DFT results

Ir2ZnC2 (iridium zinc carbide) [I4/mmm] by SevenNet-l3i5 (machine-learned potential) (remark: doubtful: it relaxed to a cell whose proportions differ from the given one's by over 8%; without LO-TO splitting) => highest Γ-point phonon frequency 777 cm^-1
Hf2TaNbC4 [P4/mmm] by MS2 => electronic density of states near the Fermi level (within about 0.4 eV) 0.255 states/eV per atom
NaMnH3 [Pm-3m] by r2SCAN meta-GGA (remark: not the ground state) => heat of formation -0.15 eV/atom
LiTl2Bi3Se6 [C2/m], +1.5% biaxial strain in the (010) plane by DFT (PBE) => longest center-to-vertex distance in the Tl coordination polyhedron 3.310 Å, lattice strain perpendicular to the (010) planes -0.895 %
C15 Rh2Sr by r2SCAN meta-GGA (remark: without LO-TO splitting) => highest Γ-point phonon frequency 214 cm^-1
CuSn4AuBi4 [C2], +2.4% biaxial strain in the (001) plane by DFT (PBE) => longest center-to-vertex distance in the Sn coordination polyhedron 3.439 Å, lattice strain perpendicular to the (001) planes -2.102 %
wurtzite AlN, uniaxial strain ∥ [0001]: +0.5% by DFT (PBEsol) => static dielectric constant κ 8.6; vs experiment: unstrained AlN (wurtzite, P63mc): static permittivity 8.8
ScAlO3 (scandium aluminum oxide) [R3], R3 configuration, 62% heteroatomic pairs by rigid-ion Morse (force field) => bulk modulus K 232 GPa; vs experiment: ScAlO3 (orthorhombic perovskite, Pnma): bulk modulus 218 GPa (298 K)
SnMoSe4 (tin molybdenum selenide) [P-6m2], biaxially strained by -1% in the (0001) plane by rev-vdW-DF2 => average volume per atom 22.8 A^3/atom
IrRhAl2 [P4/mmm], +2% biaxial strain in the (001) plane by DFT-LDA => average volume per atom 13.3 A^3/atom
InGa2B3As2P4 [P1] by DFT (PBEsol) => crystallographic density Dx 4.533 g/cm^3, nearest-neighbor distance averaged over all atoms 2.108 Å, lattice parameter a 6.248 Å, b-axis length 6.254 Å, c 6.404 Å, B-site bond length averaged over the 4 nearest neighbours 2.126 Å
zincite (ZnO), uniaxial strain ∥ [0001]: -1.2% by DFT-LDA => average volume per atom 11.3 A^3/atom; vs experiment: unstrained ZnO (P63mc): volume 11.80 Å³/atom (diffraction)